Simulation summary

| formula | symmetry | system | theory | atomic volume [Å^3/atom] | experiment |
|---|---|---|---|---|---|
| Sb2Se3S | Cm | - | rVV10 | 28 | - |
| CaMg2Sb2 | P-3m1 | +1% uniaxial strain along [11-20] | PET-OMat-S (machine-learned potential) | 29 | unstrained CaMg2Sb2 (P-3m1): volume 28.51 Å³/atom (diffraction) |
| ZnSnSb2 | I-42d | - | optB88-vdW | 33 | - |
| Sn2Pb2SSe2Te | Pmm2 | - | r2SCAN meta-GGA | 30 | - |